First-principles data

Calculations on a neutral vacant Nb site (next to 6 Nb, 5 Si and 4 Ti) in Nb$_5$Si$_6$Ti$_5$ [Cm] (cell size N$_{atoms}$ = 48) with r²SCAN yield an average outward displacement of the defect's nearest neighbors of -0.006 Å and a largest displacement magnitude among host-lattice atoms of 0.152 Å.

With GGA-PBEsol, we obtain for Al$_2$AuSc$_3$ [P4/mmm] (remark: without LO-TO splitting) a highest phonon wavenumber at q = 0 (without LO–TO splitting) of 279 cm-1.

Calculations on CoGaMo$_4$S$_6$Se$_2$ [R3m] with PBEsol+DMFT yield a largest persistent d-electron local moment in the paramagnet of 1.518 μB and a largest instantaneous d-shell moment m$_{inst}$ of 1.819 μB.

Calculations on CdCs$_2$GeO$_2$S$_2$ [C2] with GGA-PBEsol yield an enthalpy of formation of -1.19 eV per atom.

With HSE06, we obtain for a (100)-oriented surface of AsGa$_4$InSb$_4$ [Imm2] (6.5 Å thick film) an avg. NN distance r$_{NN}$ of 2.592 Å, a slab thickness between the outermost nuclei of 4.853 Å and a minimum distance between any two atoms of 2.429 Å.

Calculations on a neutral vacant P site in Cu$_7$P [Fm$\bar{3}$m] (cell size N$_{atoms}$ = 32) with HSE06 yield a D(E) averaged from about 0.4 eV below to about 0.4 eV above E$_F$ of 0.226 states/eV per atom.

Calculations on a neutral vacant Co site in AlCoPt$_2$ [P4/mmm] (32-atom supercell, referenced to the pure elements) with r²SCAN (remark: doubtful: it includes the strain energy of another functional's geometry) yield a ΔE$_f$ of 0.41 eV.

With r2SCAN+rVV10, we obtain for Cu2WSe4 [P-42m] an a-axis lattice constant of 5.522 Å, a c lattice constant of 5.515 Å, a mass per unit volume of 6.189 g/cm^3, an avg. NN distance r$_{NN}$ of 2.378 Å and an avg. distance from W to its 4 NNs of 2.365 Å. When it is measured, a = 5.531, c = 5.552 Å (powder XRD).

With PET-OMAD-S (machine-learned potential), we obtain for Al$_5$AsSe$_2$Te$_2$ [Immm] (remark: doubtful: the cell and its end members may not have kept one structure) an enthalpy of mixing ΔH$_{mix}$ from the Immm end members Al$_5$AsSe$_4$ and Al$_5$AsTe$_4$ of 16.12 meV/atom.

Calculations on Rh$_3$Y$_7$ [P6$_3$mc] with GGA-PBEsol yield a D(E) averaged from about 0.4 eV below to about 0.4 eV above E$_F$ of 1.057 states/eV per atom.

With LDA, we obtain for Ag$_3$O$_4$Sb [P$\bar{4}$3n] a D(E) averaged from about 0.4 eV below to about 0.4 eV above E$_F$ of 0.414 states/eV per atom.

Calculations on Ge substituting for Ga (next to 4 P) in In5Ga2P5As2 [Cm] (1 in 6) with r²SCAN yield a calculated gap between the highest occupied and lowest unoccupied levels of 0.000 eV.

With MVS, we obtain for a Re dopant on a Mg site in orthorhombic magnesium silicon nitride [Pna2$_1$] (25% Re substitution) a calculated widest band gap in the vicinity of the Fermi level of 1.643 eV and a calculated gap between the highest occupied and lowest unoccupied levels of 0.773 eV. Experiment gives undoped MgSiN2 (wurtzite-type superstructure, orthorhombic, Pna21) a band gap of 5.6 eV (powder, X-ray absorption and emission spectroscopy).

With MACE-MPA-0+D3(BJ) (machine-learned potential), we obtain for a neutral O interstitial in Rb4CuSi2O7 [P-1] (28-atom cell, from the pure elements) a ΔE$_f$ of 0.61 eV.

Calculations on C$_5$OZr$_6$ [C2/m] with r²SCAN yield an enthalpy of formation of -1.43 eV per atom.

With HSE06, we obtain for LaRh6Sn4 [P-6m2] an enthalpy of formation of -0.76 eV per atom.

Calculations on neutral N on the P site in B$_4$InN$_4$P [R3m] (cell size N$_{atoms}$ = 40) with r²SCAN yield an average outward displacement of the defect's nearest neighbors of -0.202 Å and a largest displacement magnitude among host-lattice atoms of 0.216 Å.

With HSE06, we obtain for a (11$\bar{2}$0)-oriented surface of BaLi$_2$Sb$_2$Sr [P$\bar{3}$m1] (9.7 Å thick film) a calculated lowest direct band-gap energy E$_{dir}$ of 1.526 eV.

With r2SCAN+rVV10, we obtain for Se substituting for Ge in chalcopyrite ZnGeAs2 [I-42d] (1 in 8) an energy of substitution of 2.02 eV.

With GGA-PBEsol, we obtain for a (11$\bar{2}$0)-oriented surface of LaO$_6$RuSb [P312] (7.9 Å thick film) a largest local spin magnetic moment μ$_{spin}$ of 1.281 μB.

With r²SCAN, we obtain for a neutral vacant Si site (site 2 of 5) in CSi$_5$ [P$\bar{3}$m1] (cell size N$_{atoms}$ = 36) an average outward displacement of the defect's nearest neighbors of -0.319 Å and a largest displacement magnitude among host-lattice atoms of 0.337 Å.

With r2SCAN+SOC, we obtain for As substituting for S in AuCu2GaS4 [I-42m] (1 in 16) a D(E) averaged from about 0.4 eV below to about 0.4 eV above E$_F$ of 0.546 states/eV per atom.

With r²SCAN, we obtain for cadmium metagermanate perovskite [Pnma] an atomic volume of 10.3 Å3/atom. When CdGeO3 (C2/c) is measured, the volume is 13.41 Å³/atom (diffraction).

Calculations on P substituting for S in W2STe3 [Pmn21] (1 in 4) with r2SCAN+rVV10 yield an a-axis lattice constant of 3.457 Å, a b of 14.02 Å, a c lattice constant of 5.949 Å, a ⟨d⟩ from the doped site to its 3 NNs of 2.421 Å and a per-atom volume change ΔV/V$_0$ of -0.150 %.